DFT results

[PBEsol+SOC] ScZrCo4 (space group F-43m): density of states within about 0.2 eV of the Fermi energy = 1.093 states/eV per atom
[r2SCAN] orthorhombic lanthanum cobaltite (LaCoO3) (space group No. 74): cell volume per atom = 11.0 Å³/atom; vs observed: LaCoO3 (Pm-3m): volume = 11.15 Å³/atom (diffraction)
[LDA] hexagonal VSSe (space group No. 186): net spin moment = 0.00 μB/atom
[PBEsol] La2NiZn (space group Amm2): density of states within about 0.2 eV of the Fermi energy = 1.062 states/eV per atom, average Fermi velocity = 2.299 10⁵ m/s, polycrystalline shear modulus in the Voigt-Reuss-Hill approximation = 6.94 GPa, Young's modulus (Voigt–Reuss–Hill average) = 19.79 GPa, ν (Hill average) = 0.425, polycrystalline longitudinal sound velocity = 2.766 km/s
[GW (G0W0 from r2SCAN)] anti-Ruddlesden–Popper Ca4As2O (space group No. 139): theoretical VBM–CBM gap = 2.48 eV
[PBEsol] tetragonal K2PF5 (space group No. 107): C33 = 34.64 GPa, C44 = 8.31 GPa, ν (Hill average) = 0.300, polycrystalline longitudinal sound velocity = 3.532 km/s, speed of sound (shear waves, polycrystal) = 1.887 km/s, Debye temperature (elastic) = 246.7 K
[r2SCAN] AgCu2SbTe4 (space group I-42m), -1.5% biaxial strain in the (110) plane: softest optical mode frequency at q = 0 (negative if unstable) = 35.03 cm-1
[r2SCAN+D3(BJ)] beta-gallium(II) sulfide, under uniaxial strain of +1.5% in the [0001] direction: lattice parameter along the a axis = 3.574 Å, c-axis length = 15.72 Å, D_calc = 3.888 g/cm^3, nearest-neighbor distance averaged over all atoms = 2.326 Å, shortest Ga nearest-neighbour distance = 2.326 Å, longest center-to-vertex distance in the Ga coordination polyhedron = 2.440 Å; vs observed: unstrained GaS (P63/mmc): density = 3.86 g/cm³ (298 K); unstrained GaS (hexagonal, layered, P63/mmc): a = 3.59, c = 15.49 Å